DFT results

Task: estimate the PET-OMat-S (machine-learned potential) result for AlInN2 (space group R-3m) (remark: without LO-TO splitting).
Answer: highest zone-center phonon 584 cm-1

Task: estimate the MACE-MPA-0 (machine-learned potential) result for trigonal MgCd₂CuO₄ (space group #156).
Answer: lowest optical phonon at the zone centre (negative if imaginary) 34.94 cm⁻¹

Q: What does HSE06 give for orthorhombic CuTaS₃ (space group #62) (biaxially strained by +1% in the (001) plane)?
A: The calculated smallest direct gap is 1.144 eV.
Experiment gives CuTaS3 (Pnma) an optical gap of 1.0 eV (roughly, at an unstated temperature, by diffuse reflectance, on a powder).

Task: estimate the WC result for WMoO6 (space group P4/mmm) (remark: doubtful: it includes the strain energy of another functional's geometry).
Answer: formation energy -2.03 eV/atom

Task: estimate the PET-OMAD-S+D3(BJ) (machine-learned potential) result for rhombohedral InGaSeTe (space group #160).
Answer: bulk modulus 35 GPa

Q: What does PET-OMAD-S (machine-learned potential) give for rhombohedral AlMoN₂ (space group #166)?
A: The formation energy is -0.90 eV/atom.

Task: estimate the HSE06@PBE result for a two-dimensional structure of BiSbTe₃.
Answer: electron affinity 4.27 eV

Task: estimate the PBEsol result for orthorhombic FeCo₃PtNi₃ (space group #25) (-1.2% uniaxial strain parallel to [010]).
Answer: lattice constant a 2.547 Å, lattice constant b 7.990 Å, lattice constant c 4.386 Å, density 11.23 g/cm³, mean distance to the nearest neighbour 2.438 Å and shortest distance from Co to its first shell of neighbours 2.401 Å

Q: What does PBE give for hexagonal Ta₄MnS₈ (space group #194) (+2.4% biaxial strain parallel to (0001), zero out-of-plane strain)?
A: The mean distance to the nearest neighbour is 2.497 Å, the shortest distance from S to its first shell of neighbours is 2.471 Å and the longest distance from S to its first shell of neighbours is 2.543 Å.

Task: estimate the HSE06 result for trigonal HgZnSSe (space group #156) (biaxially strained by +0.8% in the (0001) plane).
Answer: calculated smallest direct gap 0.837 eV

Task: estimate the PBEsol result for orthorhombic Ca₃In₂Bi₄ (space group #58).
Answer: density 6.921 g/cm³, mean distance to the nearest neighbour 3.046 Å, lattice constant a 6.848 Å, lattice constant b 17.02 Å, lattice constant c 4.880 Å and mean distance from the Bi site to its first shell of neighbours 3.189 Å

Q: What does HSE06@PBE give for rhombohedral Li₂NbAsO₆ (space group #146)?
A: The calculated band gap is 4.62 eV.

Q: What does LDA give for bcc vanadium?
A: The density of states within about 0.2 eV of the Fermi level is 1.658 states/eV per atom, the mean Fermi velocity is 4.264 10⁵ m/s, the shear modulus (Hill average) is 24.06 GPa, the Young's modulus (Hill average) is 69.51 GPa, the elastic constant C11 is 313.9 GPa and the elastic constant C12 is 157.7 GPa.
In the lab, it shows a shear modulus of 46.7 GPa (A2), a Young's modulus of 130 GPa (bcc), a C11 of 232 GPa (bcc) and a C12 of 119 GPa (bcc).

Q: What does PET-OMAD-S (machine-learned potential) give for orthorhombic MgGa₂As₂ (space group #65)?
A: The lowest optical phonon at the zone centre (negative if imaginary) is -120.0 cm⁻¹.

Task: estimate the PBEsol result for Au4Ge3Si3 (space group P-6m2).
Answer: formation energy 0.16 eV/atom

Q: What does revPBE give for rhombohedral AgHfS₂ (space group #160)?
A: The formation energy is -0.85 eV/atom.

Task: estimate the PET-MAD-S 1.6 (machine-learned potential) result for tetragonal Ag₂AlGaS₄ (space group #82).
Answer: bulk modulus 63 GPa

Task: estimate the PBEsol+U result for rhombohedral manganese selenide (space group #166).
Answer: largest spin moment on one atom 4.499 μB

Q: What does PET-OMAD-S (machine-learned potential) give for cubic Si₃C₅ (space group #215)?
A: The formation energy is 0.14 eV/atom.

Task: estimate the PET-MAD-S 1.6 (machine-learned potential) result for hexagonal titanium diselenide (space group #194) (2 GPa) (remark: doubtful: it includes the strain energy of another functional's geometry).
Answer: enthalpy relative to the octahedral (1T) structure 133.8 meV/atom

Q: What does rev-vdW-DF2 give for trigonal InGaSbCl (space group #156)?
A: The formation energy is -0.27 eV/atom.

Q: What does PBEsol give for elpasolite cesium sodium lanthanum chloride?
A: The lattice constant a is 10.91 Å, the density is 3.276 g/cm³ and the mean distance to the nearest neighbour is 2.948 Å.
In experiments on it, a = 10.992 Å (elpasolite (cubic K2NaAlF6 type), powder X-ray diffraction). In experiments on Cs2NaLaCl6 (elpasolite, Fm-3m), the density is 3.26 g/cm³ (single crystal, Ce-doped).

Q: What does LDA give for orthorhombic SrHfPt₂ (space group #38)?
A: The calculated band gap is 0.00 eV.

Q: What does PBEsol give for trigonal cadmium tin phosphide (space group #156) (+1.5% uniaxial strain parallel to [112̄0])?
A: The mean transverse strain is -0.553 %.

Q: What does PET-OMat-S (machine-learned potential) give for monoclinic ScBi₂FeO₆ (space group #12)?
A: The volume is 13.7 Å³/atom.

Q: What does PBEsol give for hexagonal mercury sulfide (space group #186) (biaxially strained by +1.5% in the (0001) plane)?
A: The volume is 25.9 Å³/atom.
Experimentally, unstrained HgS (F-43m) has a volume of 25.05 Å³/atom (diffraction).

Task: estimate the PBE result for monoclinic TiVGeSi₃ (space group #5) (-1.2% uniaxial strain parallel to [100]).
Answer: volume 13.8 Å³/atom

Q: What does PBE give for willemite-II silicon nitride (space group #220) (biaxially strained by +1.5% in the (111) plane)?
A: The volume is 10.0 Å³/atom.
In the lab, unstrained Si3N4 (P63/m) shows a volume of 10.39 Å³/atom (200 K, diffraction).

Q: What does PBE give for Au (space group Fm-3m)?
A: The density of states within about 0.2 eV of the Fermi level is 0.291 states/eV per atom and the mean Fermi velocity is 13.32 10⁵ m/s.

Q: What does PBE give for rhombohedral CoPd (space group #166) (+0.75% uniaxial strain parallel to [0001])?
A: The volume is 13.4 Å³/atom.

Q: What does LDA give for CdIn2Se2Te2 (space group C2) (-3% uniaxial strain along [100])?
A: The volume is 30.0 Å³/atom.

Task: estimate the PET-OMAD-S+D3(BJ) (machine-learned potential) result for tetragonal Mg₅S₂Se₂Te (space group #119).
Answer: formation energy -1.20 eV/atom